Task: estimate the optB88-vdW result for In$_{Zn}$ in La$_2$Rh$_3$Zn (space group R$\bar{3}$m, rhombohedral) (1/4 substitution).
Answer: mean density of states in a window of roughly ±0.4 eV centred on E$_F$ 0.475 states/eV per atom

Q: What does r2SCAN meta-GGA give for hexagonal TaB$_2$?
A: The mean density of states in a window of roughly ±0.4 eV centred on E$_F$ is 0.309 states/eV per atom, the polycrystalline shear modulus in the Voigt-Reuss-Hill approximation is 209.5 GPa, the Young's modulus E in the Hill approximation is 514.6 GPa, the elastic constant C$_{11}$ is 629.0 GPa, the elastic constant C$_{12}$ is 144.5 GPa and the elastic constant C$_{13}$ is 212.7 GPa.
In experiments on it, the shear modulus is 228 GPa (powder) and the Young's modulus is 551 GPa.

Q: What does r2SCAN meta-GGA give for La$_{i}$ (q = 0) in CaLa$_2$Zn (space group P4/mmm, tetragonal) (calculated in a cell of 32 atoms)?
A: The mean density of states in a window of roughly ±0.4 eV centred on E$_F$ is 1.097 states/eV per atom.

Task: estimate the HSE06 hybrid DFT result for Pt$_6$Ga$_8$Si (space group R$\bar{3}$, rhombohedral).
Answer: mean density of states in a window of roughly ±0.4 eV centred on E$_F$ 0.175 states/eV per atom